First-principles data

HfGeO4 (Cmmm) / DFT-PBEsol / ε_s: 20
Ta2Co (I4/mcm), -1.5% uniaxial strain along [110] / PBEsol+DMFT / calculated VBM–CBM gap: 0.0 eV; vs experiment: unstrained Ta2Co (C16, I4/mcm): band gap 0 eV (a metal, no gap)
rhombohedral Bi3SbSeTe5 (R3m), +1% biaxial strain in the (0001) plane / rev-vdW-DF2 / average volume per atom: 33 Å3/atom
cubic palladium ditelluride (Pa-3) / PET-MAD-S 1.6 (machine-learned potential) / longitudinal wave velocity of the polycrystalline aggregate: 3.317 km s⁻¹ / transverse acoustic velocity v_T in polycrystalline form: 1.404 km s⁻¹ / Debye temperature from elastic constants: 161.0 K; vs experiment: PdTe2 (trigonal CdI2 type, P-3m1): Debye temperature 202 K (single crystal, calorimetric, thermal relaxation calorimetry)
monoclinic Au3CuRe (C2/c), -3% biaxial strain in the (100) plane / HSE12s (remark: doubtful: the cells may differ in a second way, such as a distortion that only some of them made, so their differences needn't come from the stated change) / magnetization M: 0.5 Bohr magnetons per atom
SrGeBr6 (Fm-3m) / DFT-HSE06 / mass per unit volume: 3.164 g cm⁻³ / average nearest-neighbor distance ⟨d_NN⟩: 2.545 Å / length of lattice vector a: 11.03 Å / mean distance between the Br site and its first-shell neighbors: 2.474 Å
tetragonal CoLaPb (P4/nmm) / DFT-PBEsol (remark: without LO-TO splitting) / highest Γ-point phonon frequency: 171 1/cm
tetragonal Co2IrPt2 (P4/n), on the lattice of IrCo2Ni2 / PBEsol+DMFT / calculated VBM–CBM gap: 0.0 eV
PdPt4 (C2/m), at 4 GPa / DFT-r2SCAN / length of lattice vector a: 9.197 Å / length of lattice vector b: 2.767 Å / c lattice constant: 6.782 Å / mass per unit volume: 19.62 g cm⁻³ / average nearest-neighbor distance ⟨d_NN⟩: 2.749 Å / shortest Pd nearest-neighbour distance: 2.758 Å
rhombohedral Na4P2Sn (R-3m) / DFT-PBEsol / formation energy: -0.2 eV/atom
cubic CrCu3 (Pm-3m) / DFT-HSE06 (remark: not the ground state; doubtful: it includes the strain energy of another functional's geometry) / formation energy: 0.1 eV/atom
orthorhombic AgBaLiSe2 (Cmme) / SevenNet-l3i5+D3(BJ) (machine-learned potential) (remark: without LO-TO splitting) / highest Γ-point phonon frequency: 535 1/cm
orthorhombic Pb2SeSn2Te3 (Cmmm) / HSE03 / calculated VBM–CBM gap: 0.0 eV
monoclinic Cu3Fe2Ir4 (C2/m) / PBEsol+DMFT / largest screened d-shell local moment in the paramagnetic phase: 2.085 Bohr magnetons / largest instantaneous d-electron local moment: 2.486 Bohr magnetons
tetragonal Cu4Hg5Mn (P4/mmm), +1.2% biaxial strain in the (001) plane / OFR2 / electronic density of states near the Fermi level (within about 0.2 eV): 0.321 states/eV per atom / near-E_F spin polarization: -16.70 % / max. atomic spin moment m_s: 3.998 Bohr magnetons
orthorhombic Co2Ge2PdPt (Amm2), at 4.5 GPa / MACE-MPA-0 (machine-learned potential) / average volume per atom: 13 Å3/atom
Ge2H4O2SSe (Pc), at 2 GPa / HSE06+D3 / average volume per atom: 13 Å3/atom
monoclinic RbSc5Te8 (C2/m) / DFT-r2SCAN / average volume per atom: 32 Å3/atom
chalcopyrite cadmium tin phosphide, +3.6% shear strain between [110] and [001] / DFT-HSE06 / calculated VBM–CBM gap: 1.1 eV; vs experiment: unstrained CdSnP2 (I-42d): band gap 1.17 eV
IrCo2AgAl4 (C2/m), R-3m order / DFT-r2SCAN / electronic density of states near the Fermi level (within about 0.4 eV): 0.530 states/eV per atom
trigonal CoIr2PdSi2 (P3m1) / SOGGA / average volume per atom: 13 Å3/atom
tetragonal Co4Ga (I4/m), no spin / DFT-PBEsol / average volume per atom: 11 Å3/atom
FeGa2Al6 (P-62m) / PET-OMat-S (machine-learned potential) / lowest q = 0 optical phonon frequency ν_opt (minus sign if imaginary): 78.34 1/cm
L12 Fe3Ga (Pm-3m), +2% uniaxial strain along [110] / DFT-r2SCAN / magnetization M: 1.8 Bohr magnetons per atom